formula & symmetry & method & result & experiment \\
\hline
BaCuSn2 & Cmcm & DFT (r2SCAN) & λ_e-ph 0.47; share of the total EPC constant due to the three lowest-frequency phonon branches 31 %; superconducting transition temperature 0.50 K; anisotropic T_c 0.55 K; superconducting transition temperature from the McMillan formula 0.56 K; Allen-Dynes superconducting critical temperature 0.57 K & - \\
hexagonal niobium disilicide & - & DFT (r2SCAN) & λ_e-ph 0.36; share of the total EPC constant due to the three lowest-frequency phonon branches 23 %; superconducting transition temperature 0.22 K; anisotropic T_c 0.24 K; superconducting transition temperature from the McMillan formula 0.25 K; Allen-Dynes superconducting critical temperature 0.25 K & superconducting temperature 0.13 K \\
BaPd2Si2 & Cmcm & DFT (r2SCAN) & λ_e-ph 0.28; share of the total EPC constant due to the three lowest-frequency phonon branches 18 %; superconducting transition temperature 0.00 K; anisotropic T_c 0.00 K; electronic specific heat coefficient γ including electron-phonon enhancement 3.9 mJ/(K² mol of formula units); spin-summed Fermi-level DOS 0.26 per eV per atom & - \\
Fe2Ir & Cmcm & DFT-PBEsol & spin-resolved e-ph coupling parameter λ (minority spin) 0.86; minority-spin transport electron-phonon coupling constant 0.86 & - \\
Y4Sb3Te & Pmmm & DFT (r2SCAN) & λ_e-ph 0.17; share of the total EPC constant due to the three lowest-frequency phonon branches 10 %; superconducting transition temperature 0.00 K; anisotropic T_c 0.00 K; electronic specific heat coefficient γ including electron-phonon enhancement 5.5 mJ/(K² mol of formula units); spin-summed Fermi-level DOS 0.25 per eV per atom & - \\
La2RhIrB2N2 & P-4m2 & PBEsol with spin–orbit coupling & λ_e-ph 0.32; share of the total EPC constant due to the three lowest-frequency phonon branches 17 %; superconducting transition temperature 0.00 K; anisotropic T_c 0.00 K; electronic specific heat coefficient γ including electron-phonon enhancement 5.9 mJ/(K² mol of formula units); spin-summed Fermi-level DOS 0.24 per eV per atom & - \\
MgPdPt4Sb & P4/mmm & DFT (r2SCAN) & λ_e-ph 0.20; share of the total EPC constant due to the three lowest-frequency phonon branches 32 %; superconducting transition temperature 0.00 K; anisotropic T_c 0.00 K; electronic specific heat coefficient γ including electron-phonon enhancement 6.3 mJ/(K² mol of formula units); spin-summed Fermi-level DOS 0.32 per eV per atom & - \\
NdRhSi2 & Cmcm & DFT (r2SCAN) & λ_e-ph 0.68; share of the total EPC constant due to the three lowest-frequency phonon branches 33 %; superconducting T_c without 4f moments 3.9 K; anisotropic-gap critical temperature with the 4f electrons treated as non-magnetic 3.9 K; superconducting transition temperature from the McMillan equation without 4f moments 4.4 K; Allen–Dynes T_c neglecting 4f magnetic moments 4.5 K & - \\
beta-elemental tin & I41/amd & DFT (r2SCAN) & λ_e-ph 0.78; share of the total EPC constant due to the three lowest-frequency phonon branches 61 %; superconducting transition temperature 3.3 K; anisotropic T_c 3.6 K; superconducting transition temperature from the McMillan formula 3.6 K; Allen-Dynes superconducting critical temperature 3.7 K & electron–phonon coupling constant 0.7 (crystalline state), superconducting temperature 3.72 K (zero field) \\
SrPdGeN & P4/nmm & DFT (r2SCAN) & λ_e-ph 0.38; share of the total EPC constant due to the three lowest-frequency phonon branches 14 %; superconducting transition temperature 0.24 K; anisotropic T_c 0.40 K; superconducting transition temperature from the McMillan formula 0.28 K; Allen-Dynes superconducting critical temperature 0.28 K & - \\
Ti3W & Cmcm & PBEsol with spin–orbit coupling & λ_e-ph 1.50; share of the total EPC constant due to the three lowest-frequency phonon branches 26 %; superconducting transition temperature 17 K; anisotropic T_c 17 K; superconducting transition temperature from the McMillan formula 16 K; Allen-Dynes superconducting critical temperature 18 K & - \\
Ti3Ir2Ga3 & P-62m & PBEsol with spin–orbit coupling & λ_e-ph 0.32; share of the total EPC constant due to the three lowest-frequency phonon branches 20 %; superconducting transition temperature 0.00 K; anisotropic T_c 0.00 K; electronic specific heat coefficient γ including electron-phonon enhancement 7.9 mJ/(K² mol of formula units); spin-summed Fermi-level DOS 0.31 per eV per atom & - \\